Computed values

| compound | space group | method | average volume per atom [Å³ per atom] | measured |
|---|---|---|---|---|
| HfIrSi2 (hafnium iridium silicide) | Pmn2_1, orthorhombic | PET-OMat-S (machine-learned potential) | 15.3 | - |
| FeIn2S4 (iron indium sulfide) | Fd-3m, cubic | DFT-PBE | 21.7 | - |
| ZnHg8S3Te6 | P31m, trigonal | PET-OMat-S (machine-learned potential) | 32.7 | - |
| rutile SnO2 | P42/mnm | PBE+D3 | 12.6 | volume = 11.92 Å³/atom (diffraction) |